First-principles data

TPSS predicts that BTaC2 in P3m1, No. 156 (remark: doubtful: it includes the strain energy of another functional's geometry) has an energy of formation of 0.55 eV/atom.
DFT (PBEsol) gives CrB-type YbSi an energy of formation of -0.71 eV/atom. Measurements on YbSi (Cmcm) find a formation enthalpy of -102.2 kJ/mol (298 K, Knudsen effusion mass spectrometry and weight loss).
PET-MAD-S 1.6 (machine-learned potential) predicts that HfPtSe4 in P2/m, No. 10 (remark: doubtful: it includes the strain energy of another functional's geometry) has an energy of formation of -0.89 eV/atom.
MACE-MPA-0 (machine-learned potential) predicts that LaAu3Al7 in R-3c, No. 167 has an energy of formation of -0.52 eV/atom.
r2SCAN meta-GGA gives ordered Cd1.5Mg0.5CuO3 in P31m, No. 157 an energy of formation of -1.14 eV/atom.
MACE-MPA-0 (machine-learned potential) gives TaNb5P6 in P-6, No. 174 an energy of formation of -0.42 eV/atom.
r2SCAN meta-GGA gives ordered PtNiGe0.5Si1.5 in Pm, No. 6 (remark: doubtful: it includes the strain energy of another functional's geometry) an energy of formation of -0.52 eV/atom.
DFT-LDA gives Zr2CP in P4/mmm, No. 123 (remark: doubtful: it includes the strain energy of another functional's geometry) an energy of formation of -0.95 eV/atom.
PET-OMAD-S (machine-learned potential) gives In3GaAl2N6 in Cm an energy of formation of -0.54 eV/atom.
MS2 gives Lu2Zn17 in R-3m, No. 166 (remark: doubtful: it includes the strain energy of another functional's geometry) an energy of formation of -0.21 eV/atom.
PET-OMAD-S (machine-learned potential) gives ordered Ge1.5Sn1.5N4 in P-6, No. 174 an energy of formation of 0.04 eV/atom.
SevenNet-l3i5 (machine-learned potential) gives titania-B an energy of formation of -3.06 eV/atom. When TiO2 (P42/mnm) is measured, the formation enthalpy is -943.9 kJ/mol, or -3.261 eV/atom (298 K, CODATA review of thermochemical data).
DFT (PBEsol) predicts that NaAlGe in F-43m, No. 216 has an energy of formation of -0.03 eV/atom.
r2SCAN meta-GGA gives LaAgLi in P-6m2, No. 187 (remark: doubtful: it includes the strain energy of another functional's geometry) an energy of formation of -0.13 eV/atom.
revPBE predicts that antiperovskite MgCNi3 has an energy of formation of -0.15 eV/atom.
DFT (PBEsol) predicts that SiPb in P63mc (remark: doubtful: it includes the strain energy of another functional's geometry) has an energy of formation of 0.46 eV/atom.
PBE+D3(BJ) predicts that ReSSe in P-6m2 has an energy of formation of -0.24 eV/atom.
DFT (PBE) gives Cd2GeSiO6 in R3 an energy of formation of -1.70 eV/atom.
revTPSS predicts that TiNbCN in R3m, No. 160 has an energy of formation of -1.20 eV/atom.
DFT (PBE) predicts that TaMoSe4 in P-6m2, No. 187 (remark: doubtful: it includes the strain energy of another functional's geometry) has an energy of formation of -0.73 eV/atom.
PET-OMAD-S (machine-learned potential) gives YInN2 in C2/m, No. 12 an energy of formation of -0.85 eV/atom.
PBE+U predicts that MgBi2CrO6 in R3, No. 146 has an energy of formation of -2.05 eV/atom.
PBE+D3(BJ) gives ordered InTe0.5Se0.25S0.25 in P3m1, No. 156 an energy of formation of -0.38 eV/atom.
DFT (PBE) predicts that barium acetylide in C2/c, No. 15 has an energy of formation of -0.02 eV/atom. Experiment gives BaC2 (I4/mmm) a formation enthalpy of -18 kcal/mol, or -0.26 eV/atom (298 K).
MS2 predicts that Ga2AlPAs2 in Cm, No. 8 (remark: doubtful: it includes the strain energy of another functional's geometry) has an energy of formation of -0.46 eV/atom.
MACE-MPA-0 (machine-learned potential) gives ordered Ta0.5Nb0.5O2 in Cmmm, No. 65 an energy of formation of -2.69 eV/atom.
DFT (PBE) predicts that ZrSi3O8 in R3m, No. 160 has an energy of formation of -2.86 eV/atom.
DFT-LDA predicts that CoNiSi2 in Pmn21 (remark: doubtful: it includes the strain energy of another functional's geometry) has an energy of formation of -0.65 eV/atom.
WC predicts that CoCu in Pm-3m has an energy of formation of 0.28 eV/atom.
SevenNet-l3i5 (machine-learned potential) gives MoZr2N3 in P-3m1, No. 164 an energy of formation of -1.14 eV/atom.
DFT (PBEsol) gives Cd3Te3O10 in P21, No. 4 an energy of formation of -1.13 eV/atom.
DFT-LDA predicts that In2NBr in P-6m2, No. 187 has an energy of formation of -0.19 eV/atom.